Within DFT (LDA), PdNi2Co (P2/m, No. 10) is found to have an average volume per atom of 11 A^3/atom.
Experimentally, GaN (P63mc) has a volume of 11.52 Å³/atom (diffraction). wurtzite GaN (P63mc, No. 186) was studied in r2SCAN+rVV10, where its average volume per atom equals 11 A^3/atom.